Calculated properties

Compound; Symmetry; Case; Theory; Remark; Calculated direct gap Eg,dir [eV]; expt.
ordered In₀.₅Ga₀.₅YN₂; I-4; external pressure of 10 GPa; optB88-vdW; -; 2.224; -
half-Heusler BiNiY; F-43m; -; HSE06; -; 1.443; -
theta-Al2O3; C2/m; -; LDA; -; 4.777; Al2O3 (α (corundum), R-3c): band gap = 9.0 eV (approximate value)
ordered Sn₀.₅Ge₀.₅S₀.₅Te₀.₅; R3m; shear strain of +1.12% between the [1-100] and [0001] directions; rev-vdW-DF2; -; 0.314; -
ordered SnS₀.₅Se₁.₅; P3m1; -; mBJ; -; 1.434; -
lead scandium tantalate; P4/mmm; -; PBE; -; 2.094; -
SnTi₂Pb₃O₉; Pm; +1.5% (001) biaxial strain; LAK; -; 2.628; -
ScGa₂N₃; P6₃mc; +2.4% [11-20] uniaxial strain; PBE; -; 1.941; -
BaCaSn2O6; P4/mmm; -; revPBE+D3; -; 1.807; -
AlGa₂As₃; P3m1; -; PBE+D3(BJ); -; 0.754; -
Ba3SrO4; Pm-3m; +0.75% shear strain between [110] and [001]; PBE0@PBE; -; 4.407; -
cubic GeTe; Fm-3m; -; PBEsol0; doubtful; 1.026; -
SnTiBa₂O₆; Fm-3m; +1.6% (001) biaxial strain; PBE0; -; 5.178; -
cubic BaZrO3; Pm-3m; +1.5% biaxial strain in the (001) plane; RPBE; -; 3.323; unstrained BaZrO3 (cubic perovskite, Pm-3m): smallest direct gap = 4.89 eV (UV-visible transmittance)
cubic RbPbBr3; Pm-3m; at 2 GPa; HSEsol; -; 1.837; -
spinel zinc gallate; -; +3.6% [111] uniaxial strain, lateral dimensions fixed; PBE; -; 2.411; -
Bi₂PbTe₄; -; two-dimensional crystal; LAK; -; 1.488; -
phenacite-type germanium nitride; -; -; PBE+D3(BJ); -; 1.891; -
YSc6InN8; Cmmm; +4.5% biaxial strain in the (001) plane; HSE06; -; 1.331; -
ordered Ba₀.₅Ca₀.₅CO₃; R-3m; -; PBEsol; -; 4.175; -
ordered In₀.₂₅Ga₀.₇₅Se₀.₅S₀.₅; P3m1; external pressure of 4.5 GPa; HSE06@PBE; -; 1.932; -
Ga₃PAs₂; P3m1; shear strain of +2.25% between the [0001] and [1-100] directions; HSE06@PBE; -; 1.241; -
ZnBeSe₂; P3m1; shear strain of +4.5% between the [0001] and [11-20] directions; GW (G0W0@PBE); -; 3.273; -
NbPb₂ScO₆; Amm2; -1% (001) biaxial strain; PBEsol; -; 2.685; unstrained NbPb2ScO6 (alloy, Pm-3m): band gap = 3.2 eV (optical absorption edge)
Ta₂SrBa₃O₉; P-3m1; +2% (11-20) biaxial strain; HSE06@PBE; -; 5.221; -
Ge₃Hf₃N₈; P-6; +1% (0001) biaxial strain; rev-vdW-DF2; -; 1.554; -
zirconium silicate; Cmmm; -; HSE06; -; 2.808; -
ordered Sn₀.₅Ge₀.₅O₂; Pmn2₁; -1% [100] uniaxial strain; PBE0@PBE; -; 3.589; -
ordered BiSbSe₀.₅Te₂.₅; Cm; -; HSE06@PBE; -; 0.271; -
cubic lead titanate; Pm-3m; initialized in Pm-3m symmetry; r2SCAN; -; 1.907; -
ordered SrZr₀.₅Hf₀.₅O₃; P4/mmm; constrained to the Sr₂ZrTiO₆ lattice; PBEsol; -; 3.640; -
wurtzite silicon carbide; -; +1% [0001] uniaxial strain; HSE06@PBE; -; 5.110; unstrained SiC (3C, F-43m): smallest direct gap = 5.8 eV (X5v-X1c critical point transition, assigned with band calculation, reflectivity)